Calculated properties

## HfTaN2 (space group P-6m2, No. 187)
PET-OMat-S (machine-learned potential) results
formation energy: -1.34 eV atom⁻¹

## BiSb3SeTe5 (space group R3m, No. 160)
PET-MAD-S 1.6+D3(BJ) (machine-learned potential) results
C44: 20.87 GPa

## HZO (HfZrO4) (space group P-4m2, No. 115), -0.8% uniaxial strain along [001]
SCAN results
calculated energy gap: 4.70 eV

## ScGe2SbS5 (space group P3m1, No. 156)
rVV10 results
remark: doubtful
electron effective mass m*: 0.74 m_0

## W2S3Se (space group P-3m1, No. 164)
r2SCAN+rVV10 results
calculated energy gap: 0.67 eV

## Zn2InGaO5 (space group P63/mmc, No. 194), +3% biaxial strain in the (0001) plane
PBE results
calculated energy gap: 0.99 eV
measured: unstrained Zn2InGaO5 (P63/mmc): band gap 3.16 eV (powder, diffuse reflectance)

## NiCoAl (space group F-43m, No. 216)
MACE-MPA-0 (machine-learned potential) results
formation energy: 0.05 eV atom⁻¹

## Mn2Ir4HgGe (space group R-3m, No. 166), +1.5% biaxial strain in the (0001) plane
PET-OMat-S (machine-learned potential) results
strain-induced change in total energy: 6.929 meV atom⁻¹
average in-plane stress (tensile positive): 4.884 GPa

## SrSbP (space group P4/nmm, No. 129), +2.4% biaxial strain in the (001) plane, other dimensions held
PBE+D3 results
strain-induced change in total energy: 12.05 meV atom⁻¹
average in-plane stress (tensile positive): 2.543 GPa

## HfSnO4 (space group P4/mmm, No. 123)
r²SCAN results
V/N: 10.8 Å³/atom

## Ti2MoAlC2 (space group P63mc, No. 186)
r²SCAN results
calculated energy gap: 0.00 eV

## ZrNbCSi (space group R3m, No. 160)
PET-OMAD-S (machine-learned potential) results
formation energy: -0.68 eV atom⁻¹